Computed values

formula, symmetry, theory, remark, energy of formation [eV/atom], experimental value
tetragonal CdIrLi2, I4/mmm, DFT (r2SCAN), -, -0.1, -
orthorhombic NbMoPtAl5, Pmm2, AM05, doubtful: it includes the strain energy of another functional's geometry, -0.5, -
trigonal InTlF6, P3, SCAN+rVV10, doubtful: it includes the strain energy of another functional's geometry, -2.3, -
Ti2Co4InAl, P4/mmm, SCAN, doubtful: it includes the strain energy of another functional's geometry, -0.4, -
tetragonal CaAgSe2, P4/mmm, DFT (PBEsol), -, -0.9, -
cubic PtBiS, P213, LAK, -, -0.3, -
hexagonal Nb4GaC3, P63/mmc, DFT (PBEsol), -, -0.7, -
trigonal Hf4MoS8Te2, P3m1, r2SCAN+rVV10, -, -1.5, -
AgZn2AlTe4, I-42m, DFT (PBEsol), -, -0.3, -
triclinic NaHg2GaS4, P1, DFT (PBEsol), -, -0.5, -
LuSc5SiSe3S2, Cm, PET-OMat-S (machine-learned potential), -, -1.6, -
tetragonal Zr4TaC4, I4/m, AM05, doubtful: it includes the strain energy of another functional's geometry, -0.8, -
orthorhombic HfPd5, Cmmm, DFT (r2SCAN), -, -0.6, -
trigonal Au2Al3, P-3m1, hybrid DFT (HSE06), -, -0.3, -
orthorhombic La2NiZn3, Pmm2, rMS-RPBEl, doubtful: it includes the strain energy of another functional's geometry, -0.3, -
Co2As, I4/mmm, SevenNet-l3i5 (machine-learned potential), -, -0.1, Co2As (phase not stated): formation enthalpy -39.7 kJ/mol (298.15 K)
Sn4Ge2S3Te3, Pm, hybrid DFT (HSE06), doubtful: it includes the strain energy of another functional's geometry, -0.2, -
tetragonal Ti2Mo2AgCu3, P4mm, DFT (r2SCAN), -, 0.1, -
orthorhombic VPt3, Pmmn, hybrid DFT (HSE06), doubtful: it includes the strain energy of another functional's geometry, -0.5, VPt3 (I4/mmm): formation enthalpy -110 kJ/mol (direct synthesis calorimetry at 1473 K)
orthorhombic Y2ScInN4, Pmm2, DFT (PBEsol), -, -1.4, -
rhombohedral BiScO3, R3m, DFT (PBEsol), -, -2.4, -
tetragonal BeCd4Se5, I-4, DFT (PBEsol), -, -0.6, -
AuAgSn4, C2/m, r2SCAN-L, doubtful: it includes the strain energy of another functional's geometry, 0.0, -
monoclinic Zr4SnS10, C2/m, r2SCAN+D3(BJ), -, -1.6, -